{"formula": "CrTe2I", "sg": "C2/m, no. 12", "case": "two-dimensional crystal, 2L", "xc": "HSE06+D3(BJ)", "remark": "doubtful", "hole mass (harmonic mean over directions) [m_e]": 1.400}
{"formula": "Ga2Al2TeSeS2", "sg": "Pm", "xc": "r2SCAN+D3(BJ)", "volume [Å³ per atom]": 24.6}
{"formula": "Ti4Fe5Al", "sg": "P4/mmm, no. 123", "case": "(1 1 0) slab, 6.2 Å thick", "xc": "GGA-PBEsol", "net moment [μB per atom]": 0.33}
{"formula": "Pd2SeS3", "sg": "Pc", "case": "sheet, 1 layer", "xc": "DFT-LDA", "ionization potential [eV]": 5.44}
{"formula": "YTlSSe", "sg": "P6_3mc, no. 186", "xc": "GGA-PBEsol", "elastic Debye temperature [K]": 221.8}
{"formula": "Rh2PtSn", "sg": "P4/mmm", "xc": "MS-PBEl", "density of states within about 0.4 eV of the Fermi level [states/eV per atom]": 0.716}
{"formula": "Ga3Al5N7As", "sg": "Cm, no. 8", "xc": "DFT-LDA", "density of states within about 0.4 eV of the Fermi level [states/eV per atom]": 0.033}
{"formula": "Sc4NS", "sg": "C2/m, no. 12", "case": "(0 1 0) slab, 5.0 Å thick", "xc": "DFT-LDA", "remark": "doubtful: it includes the strain energy of another functional's geometry", "surface energy [J/m²]": 1.74}
{"formula": "Ba2SrIn2As4", "sg": "P-1", "case": "Ge substituting for As (3-fold site), 1 in 16", "xc": "HSE06 hybrid DFT", "substitution energy [eV]": 1.42}
{"formula": "Nb2V2C3", "sg": "R3m", "case": "B substituting for C (site 1 of 3), 1 in 12", "xc": "GGA-PBEsol", "substitution energy [eV]": 0.47}
{"formula": "Bi4SnSiO10", "sg": "Cm, no. 8", "xc": "r2SCAN meta-GGA", "calculated band gap [eV]": 2.72}
{"formula": "RbNa2Bi", "sg": "Fm-3m", "case": "(110) surface, 16.9 Å film", "xc": "DFT-LDA", "calculated band gap [eV]": 0.00}
{"formula": "Y2AgNi3Ge4", "sg": "C222", "case": "Al substituting for Ge (site 2 of 3), 1 in 12", "xc": "SCAN+rVV10", "density of states within about 0.4 eV of the Fermi level [states/eV per atom]": 0.448}
{"formula": "BaRhPt2Ga4", "sg": "R-3m", "case": "(10-10) surface, 4.9 Å film", "xc": "HSE06 hybrid DFT", "remark": "doubtful: it includes the strain energy of another functional's geometry", "surface energy [J/m²]": 1.09}
{"formula": "MgZr4Cu", "sg": "P4/mmm, no. 123", "case": "(1 0 1) slab, 12.1 Å thick", "xc": "r2SCAN+D3(BJ)+SOC", "density of states within about 0.2 eV of the Fermi level [states/eV per atom]": 0.867}
{"formula": "TiAgAuGa", "sg": "P4/nmm, no. 129", "xc": "DFT-LDA", "remark": "doubtful: it includes the strain energy of another functional's geometry", "energy of formation [eV per atom]": -0.16}
{"formula": "BaIrAs2", "sg": "Cmcm, no. 63", "case": "(0 0 1) slab, 4.5 Å thick", "xc": "r2SCAN meta-GGA", "density of states within about 0.2 eV of the Fermi level [states/eV per atom]": 0.502}
{"formula": "cerium dicarbide (CeC2)", "case": "(110) surface slab, ca. 10 Å thick", "xc": "GGA-PBEsol", "calculated band gap [eV]": 0.00}
{"formula": "Sr3Ti2O6", "sg": "I4/mmm, no. 139", "case": "N_O (next to 1 Ti), N doping level: 16.7%", "xc": "TM", "density of states within about 0.4 eV of the Fermi level [states/eV per atom]": 0.270}
{"formula": "LiYbPb", "sg": "P-6m2, no. 187", "case": "(11-20) slab, 9.7 Å thick", "xc": "r2SCAN+rVV10", "work function [eV]": 3.55}
{"formula": "MgZrRuRh", "sg": "P4mm, no. 99", "case": "Sn_Mg, site fraction 1/8", "xc": "HSE06 hybrid DFT", "substitution energy [eV]": -1.14}
{"formula": "CuAl2-type AgIn2", "xc": "GGA-PBEsol", "volume [Å³ per atom]": 21.8, "experiment": "volume 22.17 Å³/atom (diffraction)"}
{"formula": "TiVAs", "sg": "P4/nmm, no. 129", "case": "(1 0 0) slab, 10.6 Å thick", "xc": "DFT-LDA", "work function [eV]": 4.23}
{"formula": "NiCu8Ga6", "sg": "R-3, no. 148", "xc": "HSE06 hybrid DFT", "remark": "doubtful: it includes the strain energy of another functional's geometry", "energy of formation [eV per atom]": -0.10}